MoTiS<sub>4</sub> (P-6m2) by GFN1-xTB (tight binding) (remark: doubtful: it relaxed to a cell whose proportions differ from the given one's by over 8%) → second-order elastic constant C<sub>33</sub> 80.59 GPa, second-order elastic constant C<sub>44</sub> 3.56 GPa, ν<sub>VRH</sub> 0.348
GaSc<sub>2</sub>N<sub>3</sub> (I4/mmm) by DFT-PBEsol → second-order elastic constant C<sub>33</sub> 366.4 GPa, second-order elastic constant C<sub>44</sub> 155.4 GPa, ν<sub>VRH</sub> 0.220, longitudinal wave speed c<sub>L</sub> in a polycrystal 8.793 km s⁻¹, transverse acoustic velocity v<sub>T</sub> in polycrystalline form 5.268 km s⁻¹, Debye temperature Θ<sub>D</sub> from the average sound velocity 787.2 K
MgNaAs (P4/nmm) by DFT-r2SCAN → second-order elastic constant C<sub>33</sub> 68.85 GPa, second-order elastic constant C<sub>44</sub> 16.84 GPa, ν<sub>VRH</sub> 0.243, longitudinal wave speed c<sub>L</sub> in a polycrystal 4.754 km s⁻¹, transverse acoustic velocity v<sub>T</sub> in polycrystalline form 2.771 km s⁻¹, Debye temperature Θ<sub>D</sub> from the average sound velocity 322.4 K
Bi<sub>2</sub>O<sub>2</sub>S (I4/mmm) by DFT-PBEsol → second-order elastic constant C<sub>33</sub> 149.0 GPa, second-order elastic constant C<sub>44</sub> 4.89 GPa
Al<sub>2</sub>InGaN<sub>4</sub> (P4/mmm) by DFT-PBEsol → second-order elastic constant C<sub>33</sub> 348.3 GPa, second-order elastic constant C<sub>44</sub> 192.9 GPa, ν<sub>VRH</sub> 0.226, longitudinal wave speed c<sub>L</sub> in a polycrystal 8.213 km s⁻¹, transverse acoustic velocity v<sub>T</sub> in polycrystalline form 4.888 km s⁻¹, Debye temperature Θ<sub>D</sub> from the average sound velocity 751.4 K
CdI<sub>2</sub> (R-3m) by rev-vdW-DF2 → second-order elastic constant C<sub>33</sub> 20.41 GPa, second-order elastic constant C<sub>44</sub> 5.39 GPa, ν<sub>VRH</sub> 0.280 [experiment: CdI2 (CdI2 type, P-3m1): Poisson's ratio 0.305 (298 K, Hill average of single-crystal elastic constants, Brillouin scattering)]
rhombohedral AlF<sub>3</sub> by DFT-PBEsol → second-order elastic constant C<sub>33</sub> 165.7 GPa, second-order elastic constant C<sub>44</sub> 73.25 GPa, ν<sub>VRH</sub> -0.018, longitudinal wave speed c<sub>L</sub> in a polycrystal 6.163 km s⁻¹, transverse acoustic velocity v<sub>T</sub> in polycrystalline form 4.395 km s⁻¹, Debye temperature Θ<sub>D</sub> from the average sound velocity 635.7 K
S (P3<sub>2</sub>21) by DFT-r2SCAN (remark: doubtful: it relaxed to a cell whose proportions differ from the given one's by over 8%) → second-order elastic constant C<sub>33</sub> 120.9 GPa, second-order elastic constant C<sub>44</sub> 4.26 GPa, ν<sub>VRH</sub> 0.269 [experiment: S (amorphous, glassy): Poisson's ratio 0.379 (273 K)]
hexagonal ZnS by PBEsol+D3 → second-order elastic constant C<sub>33</sub> 171.0 GPa, second-order elastic constant C<sub>44</sub> 26.40 GPa [experiment: C33 140 GPa (single crystal, ultrasonic), C44 28.6 GPa]
GeSi<sub>2</sub>C<sub>3</sub> (P6<sub>3</sub>mc), with the lattice vectors of SnSi<sub>2</sub>C<sub>3</sub> by DFT-PBEsol → second-order elastic constant C<sub>33</sub> 366.7 GPa, second-order elastic constant C<sub>44</sub> 130.9 GPa, ν<sub>VRH</sub> 0.079, longitudinal wave speed c<sub>L</sub> in a polycrystal 9.335 km s⁻¹, transverse acoustic velocity v<sub>T</sub> in polycrystalline form 6.311 km s⁻¹, Debye temperature Θ<sub>D</sub> from the average sound velocity 892.5 K
Li3As (P63/mmc) by DFT-PBE → second-order elastic constant C<sub>33</sub> 83.46 GPa, second-order elastic constant C<sub>44</sub> 23.60 GPa, ν<sub>VRH</sub> 0.150, longitudinal wave speed c<sub>L</sub> in a polycrystal 5.670 km s⁻¹, transverse acoustic velocity v<sub>T</sub> in polycrystalline form 3.638 km s⁻¹, Debye temperature Θ<sub>D</sub> from the average sound velocity 468.9 K
AlIn<sub>2</sub>YO<sub>6</sub> (R3) by DFT-PBEsol → second-order elastic constant C<sub>33</sub> 195.8 GPa, second-order elastic constant C<sub>44</sub> 70.33 GPa, ν<sub>VRH</sub> 0.306, longitudinal wave speed c<sub>L</sub> in a polycrystal 6.452 km s⁻¹, transverse acoustic velocity v<sub>T</sub> in polycrystalline form 3.413 km s⁻¹, Debye temperature Θ<sub>D</sub> from the average sound velocity 499.4 K
ordered SnSe<sub>0.5</sub>S<sub>1.5</sub> (R-3m) by DFT-PBEsol → second-order elastic constant C<sub>33</sub> 86.44 GPa, second-order elastic constant C<sub>44</sub> 24.26 GPa, ν<sub>VRH</sub> 0.235, longitudinal wave speed c<sub>L</sub> in a polycrystal 3.937 km s⁻¹, transverse acoustic velocity v<sub>T</sub> in polycrystalline form 2.317 km s⁻¹, Debye temperature Θ<sub>D</sub> from the average sound velocity 265.2 K
ferroelectric NbLiO<sub>3</sub> (R3c) by DFT-PBE → second-order elastic constant C<sub>33</sub> 213.9 GPa, second-order elastic constant C<sub>44</sub> 45.73 GPa, ν<sub>VRH</sub> 0.273, longitudinal wave speed c<sub>L</sub> in a polycrystal 6.261 km s⁻¹, transverse acoustic velocity v<sub>T</sub> in polycrystalline form 3.500 km s⁻¹, Debye temperature Θ<sub>D</sub> from the average sound velocity 523.2 K [experiment: C33 245 GPa (trigonal, single crystal, 298 K), C44 60 GPa (single crystal, constant field), Poisson's ratio 0.25, longitudinal speed of sound 7.3 km/s (single crystal, quasi-longitudinal wave, about 5 deg from Z axis in Y-Z plane), transverse speed of sound 3.57 km/s, Debye temperature 571 K (single crystal, from elastic constants, niobium-rich crystal, from measured elastic constants)]
ZnBaRb<sub>2</sub>F<sub>6</sub> (P4/mmm) by DFT (LDA) → second-order elastic constant C<sub>33</sub> 128.2 GPa, second-order elastic constant C<sub>44</sub> 2.26 GPa
SnHfSe<sub>4</sub> (P-3m1) by rev-vdW-DF2 → second-order elastic constant C<sub>33</sub> 33.96 GPa, second-order elastic constant C<sub>44</sub> 8.64 GPa, ν<sub>VRH</sub> 0.248
BP (P-6m2) by rev-vdW-DF2 → second-order elastic constant C<sub>33</sub> 27.60 GPa, second-order elastic constant C<sub>44</sub> 6.40 GPa
NaAgCl2 (R-3m) by DFT-PBE → second-order elastic constant C<sub>33</sub> 41.35 GPa, second-order elastic constant C<sub>44</sub> 5.84 GPa, ν<sub>VRH</sub> 0.393, longitudinal wave speed c<sub>L</sub> in a polycrystal 3.318 km s⁻¹, transverse acoustic velocity v<sub>T</sub> in polycrystalline form 1.392 km s⁻¹, Debye temperature Θ<sub>D</sub> from the average sound velocity 165.8 K
HgLiC<sub>12</sub> (P6/mmm) by DFT-PBEsol → second-order elastic constant C<sub>33</sub> 14.82 GPa, second-order elastic constant C<sub>44</sub> 0.94 GPa, ν<sub>VRH</sub> 0.204
Sc2InN3 (P-3m1) by DFT-PBE → second-order elastic constant C<sub>33</sub> 364.6 GPa, second-order elastic constant C<sub>44</sub> 92.04 GPa, ν<sub>VRH</sub> 0.244, longitudinal wave speed c<sub>L</sub> in a polycrystal 7.727 km s⁻¹, transverse acoustic velocity v<sub>T</sub> in polycrystalline form 4.494 km s⁻¹, Debye temperature Θ<sub>D</sub> from the average sound velocity 647.8 K
InGaNAs (R3m) by DFT (LDA) → second-order elastic constant C<sub>33</sub> 168.5 GPa, second-order elastic constant C<sub>44</sub> 21.12 GPa
Ga<sub>3</sub>PAs<sub>2</sub> (P3m1) by PBE+D3(BJ) → second-order elastic constant C<sub>33</sub> 150.9 GPa, second-order elastic constant C<sub>44</sub> 39.06 GPa, ν<sub>VRH</sub> 0.253, estimated Vickers hardness (empirical correlation) 6.677 GPa, longitudinal wave speed c<sub>L</sub> in a polycrystal 5.253 km s⁻¹, transverse acoustic velocity v<sub>T</sub> in polycrystalline form 3.023 km s⁻¹
MgGeO3 (R-3), on the lattice of MgTiO3 by DFT-PBE → second-order elastic constant C<sub>33</sub> 239.7 GPa, second-order elastic constant C<sub>44</sub> 62.58 GPa, ν<sub>VRH</sub> 0.249, longitudinal wave speed c<sub>L</sub> in a polycrystal 7.283 km s⁻¹, transverse acoustic velocity v<sub>T</sub> in polycrystalline form 4.207 km s⁻¹, Debye temperature Θ<sub>D</sub> from the average sound velocity 634.6 K [experiment: unstrained MgGeO3 (ilmenite structure, R-3): longitudinal speed of sound 7.97 km/s (polycrystal), transverse speed of sound 4.21 km/s (polycrystal)]
Sr2SnNbO6 (P4/mmm) by DFT-PBE → second-order elastic constant C<sub>33</sub> 216.2 GPa, second-order elastic constant C<sub>44</sub> 57.51 GPa